First-principles data

Q: What does DFT-LDA give for AgAl3As2Se2 (P-4m2, #115)?
A: The E_form is -0.5 eV per atom.

Task: estimate the WC result for Cu2CoI4 (I-42m).
Answer: total magnetic moment per atom 0.0 Bohr magnetons per atom

Task: estimate the DFT-LDA result for ordered In0.25Al0.75P0.75As0.25 (P3m1, #156).
Answer: mean atomic volume 22 Å^3/atom

Q: What does SevenNet-0 (machine-learned potential) give for rhombohedral LaFeO3?
A: The mean atomic volume is 13 Å^3/atom.
Experiment gives LaFeO3 (Pnma) a volume of 12.11 Å³/atom (diffraction).

Task: estimate the HSE06 hybrid DFT result for ordered CaSi0.5Ge0.5O3 (Pmc21, #26).
Answer: calculated minimum direct band gap 5.913 eV

Task: estimate the HISS result for LiZn2GaPb (I-4m2).
Answer: calculated E_gap 0.0 eV

Task: estimate the MACE-MPA-0 (machine-learned potential) result for Li2AuCu3 (P4/mmm, #123) (with the lattice vectors of Pd2AuCu3).
Answer: softest optical mode frequency at q = 0 (negative if unstable) 69.94 1/cm

Task: estimate the DFT (PBEsol) result for ordered Si0.5Ge0.5 (Pmma, #51) (+3% isotropic strain within the (010) plane).
Answer: calculated E_gap 0.0 eV
In the lab, Si0.5Ge0.5 (alloy, amorphous) shows an optical gap of 1.43 eV (film, hydrogenated a-Si,Ge:H, about 50 at.% Ge, magnetron sputtered, Tauc plot).